First-principles data

r2SCAN+rVV10 predicts that NbTeF2 [P6/mmm] has a cell volume per atom of 26.2 A^3/atom.
r2SCAN+rVV10 gives Si2Se3 [P-1, No. 2] a cell volume per atom of 26.7 A^3/atom.
r2SCAN+U predicts that Hf2TiO5 [Pnma, No. 62] has a cell volume per atom of 12.9 A^3/atom.
r²SCAN gives Sr3RuO5 [Immm] a cell volume per atom of 14.7 A^3/atom.
r²SCAN predicts that LiNi3Fe3O8 [R-3m, No. 166] has a cell volume per atom of 9.2 A^3/atom.
r²SCAN predicts that ordered In0.6Al0.4N [P21, No. 4] has a cell volume per atom of 13.2 A^3/atom.
r²SCAN predicts that SrSn2O5 [P42/mnm] has a cell volume per atom of 15.7 A^3/atom.
r²SCAN gives WMo2N3 [Amm2, No. 38] a cell volume per atom of 10.9 A^3/atom.
r2SCAN+rVV10 gives YSnVS5 [Pbam, No. 55] a cell volume per atom of 21.0 A^3/atom.
LAK predicts that ordered LiMg0.5Zn0.5P [P-4m2, No. 115] has a cell volume per atom of 16.9 A^3/atom.
HSE gives Fe3ScO6 [C2/c, No. 15] a cell volume per atom of 11.2 A^3/atom.
rev-vdW-DF2 gives silicon sesquitelluride [R-3, No. 148] a cell volume per atom of 32.7 A^3/atom.
r²SCAN gives dicobalt nitride [Pn-3m, No. 224] a cell volume per atom of 12.0 A^3/atom. When Co2N (Pnnm) is measured, the volume is 9.52 Å³/atom (diffraction).
r2SCAN+rVV10 predicts that GaGeSb [Imma] has a cell volume per atom of 26.9 A^3/atom.
r²SCAN gives Ba3MgTe4 [P21/m, No. 11] a cell volume per atom of 39.6 A^3/atom.
HSE06+D3 predicts that BiCo2GaO5 [P21/c] has a cell volume per atom of 12.9 A^3/atom.
r2SCAN+rVV10 predicts that metaboric acid [P212121, No. 19] has a cell volume per atom of 6.9 A^3/atom. In the lab, HBO2 (P21/c) shows a volume of 8.88 Å³/atom (diffraction).
r²SCAN predicts that NiCu6Sn [P63/mmc, No. 194] has a cell volume per atom of 12.6 A^3/atom.
HSEsol predicts that (NO2)Zr2(PO4)F6 [I41md, No. 109] has a cell volume per atom of 21.2 A^3/atom.
r2SCAN+U gives brownmillerite Sr2Fe2O5 [Pbcm, No. 57] a cell volume per atom of 13.6 A^3/atom. In the lab, Sr2Fe2O5 (Ima2) shows a volume of 13.57 Å³/atom (diffraction).
r2SCAN+rVV10 gives In2GeSe2 [P21/m, No. 11] a cell volume per atom of 29.3 A^3/atom.
r²SCAN predicts that MgPtMoO6 [P-1] has a cell volume per atom of 10.9 A^3/atom.
r²SCAN predicts that Be13Si3B6C2 [I-43m, No. 217] has a cell volume per atom of 8.1 A^3/atom.
optB86b-vdW predicts that SrB2O3(OH)2 [P21/c] has a cell volume per atom of 8.8 A^3/atom.